Calculated properties

SrGd2O4 [Pnma] by HSE06 -> volume per atom 15.2 A^3/atom; vs experiment: volume 15.12 Å³/atom (diffraction)
Cu3PSe4 [Pmn21] by r2SCAN -> volume per atom 20.4 A^3/atom; vs experiment: volume 20.45 Å³/atom (diffraction)
ThNiIn [P-62m] by r²SCAN+rVV10 -> volume per atom 21.1 A^3/atom
LiGe3SbTe5 [R3m] by r2SCAN -> volume per atom 28.1 A^3/atom